Computed values

RaBa2SrCe3ThAs8 (space group C2/m), temperature: 300 | r2SCAN+rVV10 | lattice thermal conductivity along c at 300 K by the Boltzmann equation in r2SCAN 4.13 W/(m K)
BaGaAlO4 (space group P2_1) | r2SCAN | volume 15.4 Å³ per atom
Cs2InAlSe4 (space group C2/c), temperature: 300 | Boltzmann equation in r2SCAN | mean lattice thermal conductivity at 300 K by the Boltzmann equation in r2SCAN 0.49 W/(m K) | lattice thermal conductivity in its worst direction at 300 K by the Boltzmann equation in r2SCAN 0.32 W/(m K) | ratio of the best direction's lattice thermal conductivity to the worst's at 300 K by the Boltzmann equation in r2SCAN 1.82 | mean width of the phonons, as a share of their frequency, in r2SCAN at 300 K 3.4 % | share of the lattice thermal conductivity that is tunnelling between modes in r2SCAN at 300 K 24 %
alumina (space group Pna2_1) | r2SCAN | volume 9.0 Å³ per atom; vs measured: volume = 9.03 Å³/atom (diffraction)
BaCaAg4 (space group P6/mmm), spin-orbit: if heavy | r2SCAN with the coupling to phonons | Sommerfeld coefficient γ in r2SCAN, with any correction for spin-orbit coupling 5.29 mJ/(mol K²)
As2O2S (space group P1) | r2SCAN+rVV10 | bulk modulus 12 GPa
Sc4In4N (space group P4/mmm) | r2SCAN | density 6.07 g/cm³ | energy above competing phases 29 meV/atom | cohesive energy 4.25 eV/atom | states at Fermi level 0.30 per eV per atom
Y2SbO4(AsO4) (space group P2/c) | HSE06 | computed band gap 4.91 eV
InAlSe2 (space group I4/mcm) | HSE06 | computed least direct gap 0.32 eV | computed band gap with spin-orbit coupling 0.10 eV
gadolinium tungstate (space group Ia-3d) | HSE06 | formation energy -2.63 eV per atom; vs measured: Gd2W3O12 (C2/c): formation enthalpy = -4607 kJ/mol (298 K)
Li3AgTa2Nb2O12 (space group Pn-3), (110) surface plane | r2SCAN | surface energy 1.18 J/m²
zinc-blende beryllium telluride | HSE06 with spin-orbit coupling where it matters, at 300 K | density-of-states mass of the electrons in HSE06 1.01 mₑ
Mg6Ti2TaO5N4 (space group P-3m1) | r2SCAN | formation energy -2.33 eV per atom
MnGe3O8 (space group Cmmm) | r2SCAN | magnetic moment 0.00 μB per atom
Zn2W3O8 (space group P63mc) | r2SCAN+U | bulk modulus 198 GPa
Ba3AlSb3 (space group Cmce) | HSE06 | complexity factor of the electrons in HSE06 1 | electron mass in HSE06, in the lightest direction 0.44 mₑ | electron mass in HSE06, in the heaviest direction 0.71 mₑ | least vertical distance from the electrons' band to the next, near its edge, in HSE06 0.33 eV | assured complexity factor of the electrons in HSE06 1 | assured density-of-states mass of the electrons in HSE06 0.56 mₑ
La2MgC4 (space group P4/mbm), (110) surface | r2SCAN | surface energy 1.10 J/m²
SmAcBe2O5 (space group Cc) | r2SCAN | bulk modulus 140 GPa
wurtzite silicon carbide | an optimally tuned hybrid | computed band gap 3.47 eV; vs measured: band gap = 3.3 eV (2H, indirect)
Li5Cu2Al2 (space group P-3m1) | r2SCAN | density 2.79 g/cm³ | energy above competing phases 24 meV/atom | cohesive energy 2.67 eV/atom | states at Fermi level 0.32 per eV per atom
CaHgO2 (space group R-3m) | r2SCAN0 | formation energy -1.89 eV per atom
Cs(OF2)(PF6) (space group P-1) | r2SCAN+rVV10 | bulk modulus 14 GPa
La3Cu9Zn2 (space group Immm) | r2SCAN with the coupling to phonons | Sommerfeld coefficient γ in r2SCAN 23.14 mJ/(mol K²)
Rb3KBi4O12 (space group P4/mmm), (201) surface | r2SCAN | surface energy 0.75 J/m²
Lu2TiS5 (space group C2/m) | rev-vdW-DF2 | magnetic moment 0.00 μB per atom
Rb3LiAg2Si3Te9 (space group P2_13) | HSE06 | computed band gap 2.20 eV
Au4Sb3 (space group R-3m) | r2SCAN, from the Fermi surface | mean plasma frequency in r2SCAN 8.04 eV
Sn3Ta2O6 (space group P6_3/mcm) | r2SCAN+rVV10 | shear modulus 30 GPa | Young's modulus 82 GPa
PbSc2Te4 (space group Pnma), temperature: 300 | r2SCAN | lattice thermal conductivity in its best direction at 300 K by the Boltzmann equation in r2SCAN 0.72 W/(m K) | mean lattice thermal conductivity with one isotope of each element at 300 K by the Boltzmann equation in r2SCAN 0.48 W/(m K) | share of the heat-carrying phonons' scattering that is by four-phonon collisions at 300 K by the Boltzmann equation in r2SCAN 21.5 % | free path beyond which half of the heat is carried at 300 K by the Boltzmann equation in r2SCAN 2.1 nm | lattice thermal conductivity along a at 300 K by the Boltzmann equation in r2SCAN 0.38 W/(m K) | lattice thermal conductivity along b at 300 K by the Boltzmann equation in r2SCAN 0.72 W/(m K)
NaYCd2Te2Se2 (space group P-3m1), (01-12) surface plane | r2SCAN+rVV10 | ionization energy 4.88 eV
Cs3MnO3 (space group P2_1/c) | r2SCAN+U | magnetic moment 0.00 μB per atom
Ca6CBi2 (space group Fm-3m), temperature: 900, bands: hse06, carriers: electrons, doping: 19 | strained cells' levels (r2SCAN, without spin-orbit coupling) | electrons' deformation potential 3.1 eV